BaZn2As2 [Pnma], +3% uniaxial strain along [100]; DFT-LDA; cell parameter a: 10.03 Å; b: 4.156 Å; c lattice constant: 10.57 Å; crystal density: 6.301 g/cm3; average nearest-neighbour interatomic distance: 2.620 Å; shortest As–neighbor distance in the first coordination shell: 2.463 Å; vs experiment: BaZn2As2 (Pnma): a = 10.01, b = 4.246, c = 10.91 Å (diffraction, on the paper's own axes)
Ni4GeSi3 [Amm2, No. 38], +1.5% biaxial strain in the (001) plane; r²SCAN; cell parameter a: 3.255 Å; b: 6.359 Å; c lattice constant: 9.300 Å; crystal density: 6.756 g/cm3; average nearest-neighbour interatomic distance: 2.309 Å; shortest Ni–neighbor distance in the first coordination shell: 2.301 Å
ferroelectric LiTaO3 [R3c]; GGA-PBEsol; cell parameter a: 5.144 Å; c lattice constant: 13.78 Å; crystal density: 7.442 g/cm3; average nearest-neighbour interatomic distance: 1.945 Å; vs experiment: a = 5.143 Å (298 K), density = 7450 kg/m³ (single crystal, trigonal 3m)
Na4Au2SbAs [Amm2, No. 38], +0.75% biaxial strain in the (100) plane; GGA-PBE; cell parameter a: 5.912 Å; b: 9.228 Å; c lattice constant: 7.369 Å; crystal density: 5.638 g/cm3; average nearest-neighbour interatomic distance: 2.843 Å; shortest Au–neighbor distance in the first coordination shell: 2.530 Å
InCuO [P4322], at 1.5 GPa; r²SCAN; cell parameter a: 4.757 Å; c lattice constant: 9.358 Å; crystal density: 6.097 g/cm3; average nearest-neighbour interatomic distance: 1.988 Å; shortest Cu–neighbor distance in the first coordination shell: 1.818 Å; longest Cu–neighbour distance in the first coordination sphere: 1.818 Å
Ba6Y2Cr4O15 [C2]; PBE+U; cell parameter a: 17.47 Å; b: 5.927 Å; c lattice constant: 8.457 Å; interaxial angle β in the conventional cell: 90.70 degrees
TaWMoN3 [R3, No. 146], +4.5% biaxial strain in the (0001) plane; r²SCAN; cell parameter a: 5.242 Å; c lattice constant: 8.371 Å; crystal density: 12.57 g/cm3; average nearest-neighbour interatomic distance: 2.223 Å; shortest W–neighbor distance in the first coordination shell: 2.217 Å; longest W–neighbour distance in the first coordination sphere: 2.250 Å
InGa2Al2P5 [R3m, No. 160], +1.5% biaxial strain in the (11-20) plane; GGA-PBEsol; cell parameter a: 3.949 Å; c lattice constant: 48.80 Å; crystal density: 3.543 g/cm3; average nearest-neighbour interatomic distance: 2.396 Å; shortest P–neighbor distance in the first coordination shell: 2.376 Å; longest P–neighbour distance in the first coordination sphere: 2.563 Å
BaPbHf2O6 [P4/mmm, No. 123]; r²SCAN; cell parameter a: 4.142 Å; c lattice constant: 8.279 Å; crystal density: 9.324 g/cm3; average nearest-neighbour interatomic distance: 2.237 Å; shortest O–neighbor distance in the first coordination shell: 2.048 Å; longest O–neighbour distance in the first coordination sphere: 2.091 Å
Ga5P2As2Sb [R3m, No. 160], +1.5% biaxial strain in the (0001) plane; GGA-PBE; cell parameter a: 4.123 Å; c lattice constant: 49.55 Å; crystal density: 4.659 g/cm3; average nearest-neighbour interatomic distance: 2.457 Å; shortest As–neighbor distance in the first coordination shell: 2.488 Å; longest As–neighbour distance in the first coordination sphere: 2.514 Å
Au2In [P63/mmc, No. 194]; r²SCAN; cell parameter a: 4.787 Å; c lattice constant: 5.776 Å; crystal density: 14.74 g/cm3; average nearest-neighbour interatomic distance: 2.805 Å; shortest In–neighbor distance in the first coordination shell: 2.764 Å; longest In–neighbour distance in the first coordination sphere: 3.118 Å
HfZrO4 [Pc, No. 7], +1.6% uniaxial strain along [010]; GGA-PBEsol; cell parameter a: 5.006 Å; b: 5.321 Å; c lattice constant: 5.037 Å; crystal density: 8.259 g/cm3; average nearest-neighbour interatomic distance: 2.063 Å; shortest Hf–neighbor distance in the first coordination shell: 2.039 Å
MnFeNi6 [P4/mmm, No. 123]; GGA-PBE; cell parameter a: 5.027 Å; c lattice constant: 3.561 Å; crystal density: 8.542 g/cm3; average nearest-neighbour interatomic distance: 2.499 Å; shortest Ni–neighbor distance in the first coordination shell: 2.487 Å; longest Ni–neighbour distance in the first coordination sphere: 2.540 Å
TiTa2NbC4 [P2/m, No. 10], +0.8% uniaxial strain along [010]; GGA-PBE; cell parameter a: 5.438 Å; b: 3.171 Å; c lattice constant: 5.444 Å; crystal density: 10.34 g/cm3; average nearest-neighbour interatomic distance: 2.218 Å; shortest C–neighbor distance in the first coordination shell: 2.210 Å
YSc2GaN4 [P4/mmm, No. 123], +1.5% biaxial strain in the (001) plane; GGA-PBE; cell parameter a: 3.341 Å; c lattice constant: 8.868 Å; crystal density: 5.108 g/cm3; average nearest-neighbour interatomic distance: 2.134 Å; shortest Sc–neighbor distance in the first coordination shell: 2.065 Å; longest Sc–neighbour distance in the first coordination sphere: 2.369 Å
ZrTiS3Se [P3m1, No. 156]; PBE+D3(BJ); cell parameter a: 3.535 Å; c lattice constant: 11.45 Å; crystal density: 4.213 g/cm3; average nearest-neighbour interatomic distance: 2.506 Å
Sn2Ge3Si3 [Pm, No. 6]; GGA-PBE; cell parameter a: 5.873 Å; b: 4.139 Å; c lattice constant: 8.285 Å; crystal density: 4.449 g/cm3; average nearest-neighbour interatomic distance: 2.488 Å; interaxial angle β in the conventional cell: 90.19 degrees
Cu2ZrP2 [P-3m1, No. 164]; GGA-PBEsol; cell parameter a: 3.776 Å; c lattice constant: 6.093 Å; crystal density: 6.186 g/cm3; average nearest-neighbour interatomic distance: 2.353 Å
InGa2AlAs4 [Pm, No. 6], +0.8% uniaxial strain along [010]; GGA-PBEsol; cell parameter a: 5.735 Å; b: 4.112 Å; c lattice constant: 8.177 Å; crystal density: 5.002 g/cm3; average nearest-neighbour interatomic distance: 2.474 Å; shortest As–neighbor distance in the first coordination shell: 2.444 Å
Sc3InN4 [C2/m, No. 12]; GGA-PBEsol; cell parameter a: 10.55 Å; b: 3.202 Å; c lattice constant: 5.525 Å; crystal density: 5.518 g/cm3; average nearest-neighbour interatomic distance: 2.217 Å; interaxial angle β in the conventional cell: 99.73 degrees
BaFeSiO4 [Pnma, No. 62]; PBE+U; cell parameter a: 11.83 Å; b: 7.242 Å; c lattice constant: 4.930 Å
Y2Co2Al2O9 [Pbam, No. 55]; PBE+U; cell parameter a: 7.298 Å; b: 8.680 Å; c lattice constant: 5.835 Å
VTiTaC3 [I4mm], +1.6% biaxial strain in the (001) plane; GGA-PBEsol; cell parameter a: 3.097 Å; c lattice constant: 12.79 Å; crystal density: 8.552 g/cm3; average nearest-neighbour interatomic distance: 2.082 Å; shortest Ti–neighbor distance in the first coordination shell: 2.061 Å; longest Ti–neighbour distance in the first coordination sphere: 2.196 Å
Ga3AlP2As2 [Cm], +1.5% uniaxial strain along [001]; GGA-PBE; cell parameter a: 13.14 Å; b: 3.961 Å; c lattice constant: 6.989 Å; crystal density: 4.151 g/cm3; average nearest-neighbour interatomic distance: 2.418 Å; shortest Al–neighbor distance in the first coordination shell: 2.389 Å
Ta3NbCo8 [R3m], no spin; GGA-PBE; cell parameter a: 4.750 Å; c lattice constant: 23.27 Å; crystal density: 12.13 g/cm3; average nearest-neighbour interatomic distance: 2.501 Å
Pt2GeSi [Pmn21, No. 31]; GGA-PBE; cell parameter a: 3.665 Å; b: 5.805 Å; c lattice constant: 6.058 Å; crystal density: 12.65 g/cm3; average nearest-neighbour interatomic distance: 2.480 Å
ZrTi3O8 [P1, No. 1], -0.5% biaxial strain in the (001) plane; GGA-PBE; cell parameter a: 3.862 Å; b: 5.649 Å; c lattice constant: 7.742 Å; crystal density: 4.049 g/cm3; average nearest-neighbour interatomic distance: 1.932 Å; shortest O–neighbor distance in the first coordination shell: 1.887 Å
YGa2 [P6/mmm]; GGA-PBEsol; cell parameter a: 4.160 Å; c lattice constant: 4.042 Å; crystal density: 6.261 g/cm3; average nearest-neighbour interatomic distance: 2.647 Å; vs experiment: a = 4.2, c = 4.1 Å
MnPSe3 [R-3, No. 148], at 4 GPa; rev-vdW-DF2; cell parameter a: 6.219 Å; c lattice constant: 18.45 Å; crystal density: 5.205 g/cm3; average nearest-neighbour interatomic distance: 2.299 Å; shortest P–neighbor distance in the first coordination shell: 2.213 Å; longest P–neighbour distance in the first coordination sphere: 2.218 Å; vs experiment: MnPSe3 (rhombohedral layered van der Waals, R-3) at ambient pressure: a = 6.387, c = 19.996 Å (hexagonal setting, diffraction)
Ga2Al2GeO8 [C2/m, No. 12], +0.5% uniaxial strain along [010]; GGA-PBEsol; cell parameter a: 11.90 Å; b: 2.969 Å; c lattice constant: 9.286 Å; crystal density: 4.863 g/cm3; average nearest-neighbour interatomic distance: 1.847 Å; shortest Ge–neighbor distance in the first coordination shell: 1.845 Å
InGaP2 [P3m1, No. 156], +0.8% uniaxial strain along [0001]; DFT-LDA; cell parameter a: 3.948 Å; c lattice constant: 13.20 Å; crystal density: 4.594 g/cm3; average nearest-neighbour interatomic distance: 2.407 Å; shortest P–neighbor distance in the first coordination shell: 2.347 Å; longest P–neighbour distance in the first coordination sphere: 2.537 Å
hcp Co [P63/mmc]; GGA-PBE; cell parameter a: 2.488 Å; c lattice constant: 4.024 Å; crystal density: 9.072 g/cm3; average nearest-neighbour interatomic distance: 2.472 Å; shortest Co–neighbor distance in the first coordination shell: 2.472 Å; longest Co–neighbour distance in the first coordination sphere: 2.488 Å; vs experiment: a = 2.51, c = 4.09 Å, density = 8.9 g/cm³ (α, hexagonal)